Computed values

Calculations on Ca2MgAsClI2 (Pm) with r2SCAN meta-GGA yield a calculated E_gap of 1.6 eV.
Calculations on PdAl (R-3m) with r²SCAN+rVV10 yield a calculated E_gap of 0.0 eV.
Calculations on Rb2NaAsCl6 (Fm-3m) with HSEsol yield a calculated E_gap of 3.9 eV.
With vdW-DF-cx, we obtain for PbSi7C8 (R3m) (remark: doubtful: the gap is so narrow that the bands may be crossed or inverted) a calculated E_gap of 0.0 eV.
Calculations on KBiSe2 (R3m) (at 3 GPa) with DD-RSH-CAM yield a calculated E_gap of 1.9 eV. When KBiSe2 (R-3m) is measured, the optical gap is 1.09 eV (at room temperature, by diffuse reflectance, on a powder).
With r2SCAN meta-GGA, we obtain for La4NiPt3Si4 (C2) a calculated E_gap of 0.0 eV.
Calculations on CaAuSb (P63mc) with BEEF-vdW yield a calculated E_gap of 0.0 eV.
With r2SCAN meta-GGA, we obtain for InGa2N2Sb (P1) a calculated E_gap of 0.0 eV.
Calculations on ilmenite-type calcium stannate (-2% (0001) biaxial strain) with DFT-LDA yield a calculated E_gap of 3.3 eV. In experiments on unstrained CaSnO3 (R-3), the band gap is 4.4 eV (powder, optical absorption).
Calculations on bulk Janus 3R-MoSSe (-0.75% (0001) biaxial strain) with GW (G0W0 from HSE06) (remark: doubtful: the step to a band edge, which was taken from another method's bands, may not hold here) yield a calculated E_gap of 1.4 eV. Experiment gives MoSSe (P3m1) an optical gap of 1.68 eV (film, 1 layer, photoluminescence).
Calculations on Ti2AgAl8 (P4/mmm) with vdW-DF3-opt2 yield a calculated E_gap of 0.0 eV.
With HSE06+D3(BJ), we obtain for ordered GeS0.5Se1.5 (Cm) (-2.4% (001) biaxial strain) a calculated E_gap of 1.8 eV.
With rVV10, we obtain for ZrSn2S2Se4 (C2/m) (at 2 GPa) a calculated E_gap of 0.0 eV.
With r²SCAN-L, we obtain for Mg2Y3Al (P-3m1) (cell parameters taken from Mg2Y3In) a calculated E_gap of 0.0 eV.
Calculations on AgLi4NBr2 (R-3m) (cell parameters taken from NaLi4NBr2) with DFT-LDA yield a calculated E_gap of 0.4 eV.
Calculations on CuSc3N2S2 (P-4m2) (cell parameters taken from CuIn3N2S2) with HSE06 hybrid DFT yield a calculated E_gap of 1.2 eV.